First-principles data

- CrB-type niobium monoboride: PET-MAD-S 1.6 (machine-learned potential) volume 11.5 Å³ per atom [measured: volume 11.39 Å³/atom (diffraction)]